[DFT (PBEsol)] Cu2RhSc (No. 139): average volume per atom = 13.7 Å³ per atom
[r2SCAN meta-GGA] AuCrTe2 (No. 166): average volume per atom = 28.4 Å³ per atom
[HSE06 hybrid DFT] SrCa3Y2O6 (Cm): average volume per atom = 14.2 Å³ per atom
[PET-OMAD-S (machine-learned potential)] InSbTe4 (C2/m): average volume per atom = 29.9 Å³ per atom
[DFT (PBEsol)] Li2Na2O4Pt (No. 8): average volume per atom = 11.9 Å³ per atom
[rSCAN] In2N3O6Tl (No. 5): average volume per atom = 15.8 Å³ per atom
[DFT (PBEsol)] I2PSbSr4 (No. 10): average volume per atom = 36.0 Å³ per atom
[PET-OMat-S (machine-learned potential)] AsHLi2Sr (No. 63): average volume per atom = 17.4 Å³ per atom
[MACE-MPA-0 (machine-learned potential)] Al3Cu3Nb2Ni3Ti (No. 44): average volume per atom = 13.6 Å³ per atom
[r2SCAN meta-GGA] F6Ge2Pb (No. 12): average volume per atom = 16.9 Å³ per atom
[r2SCAN meta-GGA] Hg3Pb3S3SeTe2 (No. 8): average volume per atom = 31.0 Å³ per atom
[r2SCAN meta-GGA] C3Ge2Si7 (No. 8): average volume per atom = 15.1 Å³ per atom
[DFT (PBEsol)] NbVB (I4/mmm): average volume per atom = 11.8 Å³ per atom
[DFT (PBEsol)] Ba2BiNiO6 (No. 139): average volume per atom = 13.5 Å³ per atom
[revPBE0] Ge2S7SeSiSn (No. 1): average volume per atom = 26.9 Å³ per atom
[DFT (PBEsol)] BaF6Ti (No. 166): average volume per atom = 14.1 Å³ per atom
[r2SCAN meta-GGA] TiN (Pm-3m): average volume per atom = 11.6 Å³ per atom [measured: TiN (Fm-3m): volume = 9.49 Å³/atom (diffraction)]
[r2SCAN meta-GGA] Ag2Pt6Zn (No. 69): average volume per atom = 15.4 Å³ per atom
[r2SCAN meta-GGA] ordered Ta0.75Nb0.25Zn3 (No. 187): average volume per atom = 15.5 Å³ per atom
[HSE06 hybrid DFT] wurtzite BP (No. 186): average volume per atom = 11.5 Å³ per atom [measured: BP (F-43m): volume = 11.68 Å³/atom (diffraction)]
[SevenNet-0 (machine-learned potential)] AlInPdPt5 (No. 71): average volume per atom = 15.9 Å³ per atom
[r2SCAN meta-GGA] Au3Ba2 (No. 166): average volume per atom = 32.1 Å³ per atom
[DFT (PBEsol)] AgCoCu5 (No. 160): average volume per atom = 12.1 Å³ per atom
[r2SCAN+D3(BJ)] CaSc4Zn5 (No. 123): average volume per atom = 19.0 Å³ per atom